Computed values

Formula; Space group; Method; Remark; Result; expt.
layered LiVO2; R-3m; PBE; -; ΔH_f -2.2 eV atom⁻¹; -
α-rhodium sesquioxide; -; revPBE+D3; -; "cell parameter a 5.153 Å; lattice parameter c 13.892 Å"; a = 5.13, c = 13.85 Å (powder)
filled skutterudite Fe4LaSb12; -; r2SCAN+rVV10; -; cell volume per atom 22 Å³/atom; -
CuDyGe; P6_3mc, #186; vdW-DF3-opt2; -; "cell parameter a 4.234 Å; lattice parameter c 7.149 Å"; a = 4.231, c = 7.179 Å (polycrystal, 300 K, powder XRD)
tungsten(VI) oxytetrachloride (WOCl4); I4, #79; r2SCAN; the highest polar mode's; TO phonon frequency at Γ 832 1/cm; -
CdCl2-type nickel dichloride; -; HSE06+D3; D3 may have made this false; calculated E_g (direct) 4.35 eV; band gap 4.7 eV
B1 niobium(IV) carbide; -; rev-vdW-DF2; the same as without the splitting, since it is a metal in rev-vdW-DF2; highest vibrational frequency at Γ including longitudinal-transverse optical splitting 529 1/cm; -
rock-salt calcia; Fm-3m, #225; revPBE; without LO-TO splitting; top zone-centre optical mode 240 1/cm; highest zone-centre phonon 311 cm⁻¹